compound & symmetry & case & measured & method & remark & result \\
\hline
Ag3Cu2NiSn2 & Amm2 & -2.25% biaxial strain in the (010) plane, other dimensions held & - & RPBE & - & average DOS within approximately ±0.2 eV of the Fermi level 0.394 states/eV per atom \\
MnP-type NiSi & - & +2.4% uniaxial strain along [001] & NiSi (Pnma): highest zone-centre phonon = 398 cm⁻¹ (film, Raman scattering at room temperature) & GFN1-xTB (tight binding) & doubtful: it relaxed to a cell whose proportions differ from the given one's by over 8%; without LO-TO splitting & highest phonon wavenumber at q = 0 (without LO–TO splitting) 292 cm^-1 \\
BaZrO2 & R3m & -3% uniaxial strain along [0001], other dimensions held & - & rev-vdW-DF2 & doubtful & average DOS within approximately ±0.2 eV of the Fermi level 0.363 states/eV per atom \\
SnSiO4 & P2 & - & - & rigid-ion Morse (force field) & without LO-TO splitting & highest phonon wavenumber at q = 0 (without LO–TO splitting) 994 cm^-1 \\
Cr4PdC2P & I4/mcm & - & - & PBE & - & enthalpy of formation 0.2 eV per atom \\
alpha-cristobalite-like CO2 & - & at 4 GPa & - & PBE & - & theoretical band gap Eg 6.6 eV \\
InScN2 & P3m1 & +2% biaxial strain in the (0001) plane & - & PBEsol & - & length of lattice vector a 3.606 angstrom; length of lattice vector c 5.288 angstrom; ρ_calc 5.236 g/cm3; average distance from each atom to its closest neighbor 2.121 angstrom; min. N–1NN distance 2.099 angstrom; first-shell N bond distance (max.) 2.189 angstrom \\
Ag11CuSn4 & Amm2 & - & - & PET-OMat-S (machine-learned potential) & - & bulk modulus 73 GPa \\
BAlPSb & R3m & at 4 GPa & - & rSCAN & - & average DOS within approximately ±0.2 eV of the Fermi level 0.278 states/eV per atom \\
VW4Si10 & I4/mmm & at 6 GPa & - & PBE & - & volumetric strain -2.685 % \\
CdIn2Te4 & P1 & - & - & LDA & doubtful: it includes the strain energy of another functional's geometry & enthalpy of formation -0.3 eV per atom \\
Ga4PAs2Sb & Pm & - & - & PBEsol & - & bulk modulus 67 GPa \\